Calculated properties

Ba2TiZrO6 (P4/mmm, No. 123), pressurized to 3 GPa / GGA-PBEsol / volume: 13.5 Å³/atom
SiSn (Imm2), +1.2% biaxial strain in the (001) plane / MACE-MPA-0+D3(BJ) (machine-learned potential) / volume: 26.7 Å³/atom
2H-WSe2, pressurized to 3 GPa / PET-OMAD-S+D3(BJ) (machine-learned potential) / volume: 18.1 Å³/atom; vs expt.: WSe2 (P63/mmc) at ambient pressure: volume 20.26 Å³/atom (diffraction)
Ga5P2As2Sb (Cm, No. 8), biaxially strained by -1% in the (001) plane / GFN1-xTB (tight binding) / volume: 23.9 Å³/atom